DFT results

In experiments on LiSrAs (Pnma), the volume is 23.13 Å³/atom (295 K, diffraction).
Q: What does r²SCAN give for LiSrAs (space group P-6m2)?
A: The volume is 24 Å³ per atom.

Q: What does r²SCAN give for Ra4CuAsS3 (space group P-3m1)?
A: The volume is 33 Å³ per atom.

Q: What does r2SCAN+rVV10 give for Sr3PtBi2 (space group Pnma)?
A: The volume is 33 Å³ per atom.

Q: What does r²SCAN give for Tl2CdO2 (space group P63mc)?
A: The volume is 19 Å³ per atom.